Simulation summary

HSE run on stannite Cu2HgGeS4 (I-42m), +0.5% biaxial strain in the (110) plane finished: theoretical energy band gap = 1.2 eV [lab value: unstrained Cu2HgGeS4 (high-temperature orthorhombic, Pmn21): band gap = 1.6 eV]
HSE run on Li5NCl2 (Immm) finished: theoretical energy band gap = 3.5 eV
PBEsol+DMFT run on Ti2Sn (I4/mmm), under +3.6% shear between [001] and [100] finished: theoretical energy band gap = 0.0 eV
HSE06+D3(BJ) run on tungstenite (WS2) (P63/mmc) finished: theoretical energy band gap = 1.5 eV [lab value: band gap = 1.4 eV (indirect, bulk)]
M06-SX run on MgScPtCu (F-43m) finished: theoretical energy band gap = 0.0 eV
r²SCAN run on Ba2TiPbO6 (Fm-3m) finished: theoretical energy band gap = 2.0 eV
r²SCAN run on HfO2 (Pa-3), at the lattice parameters of PtO2 finished: theoretical energy band gap = 4.6 eV [lab value: unstrained HfO2 (phase not stated): band gap = 6.0 eV]
r2SCAN+rVV10 run on GeSe (Cmcm), at the lattice parameters of GeTe finished: theoretical energy band gap = 0.0 eV [lab value: unstrained GeSe (Pnma): band gap = 1.2 eV (optical)]
PBEsol+D3 run on In4AlGaP2As4 (Cm) finished: theoretical energy band gap = 0.2 eV
HSE run on Al3BN2P2 (P-4m2) finished: theoretical energy band gap = 1.1 eV
M05-2X run on Rb2PdH6 (Fm-3m), -1.6% uniaxial strain along [110] finished: theoretical energy band gap = 6.6 eV
HSE run on AgTlTe (P4/nmm) finished: theoretical energy band gap = 1.0 eV
LC-ωPBE run on Sc2O2Se (P-3m1) finished: theoretical energy band gap = 7.0 eV
AM05 run on InPb (P4/mmm) finished: theoretical energy band gap = 0.0 eV [lab value: InPb (phase not stated): band gap = 0 eV (a metal, no gap)]
B1WC run on MgHg4S5 (R3m) finished: theoretical energy band gap = 0.7 eV
HLE17 run on SrMoF6 (P312), +0.8% biaxial strain in the (11-20) plane finished: theoretical energy band gap = 0.8 eV
evGW@r2SCAN run on stannite Cu2CdSiTe4 (I-42m), ε_biax = +3% in the (110) plane, all other strains zero finished: theoretical energy band gap = 0.7 eV
GGA-PBEsol run on ordered Ba1.5Sr0.5ZnPSb (Pm) finished: theoretical energy band gap = 0.4 eV
HSE run on Rb2PdF6 (P-3m1) finished: theoretical energy band gap = 4.7 eV
mTASK run on CaPdNiP2 (I-4m2), +3.6% uniaxial strain along [001], other dimensions held finished: theoretical energy band gap = 0.0 eV
r2SCAN+D3(BJ) run on CsH2I (Pmmn) finished: theoretical energy band gap = 4.9 eV
HSE run on CaCuMnGe2 (I-4m2) finished: theoretical energy band gap = 0.0 eV
DFT-LDA run on Hf6Ga2C (P4/mmm) finished: theoretical energy band gap = 0.0 eV
r²SCAN run on La2Ga3Ge (Pmm2) finished: theoretical energy band gap = 0.0 eV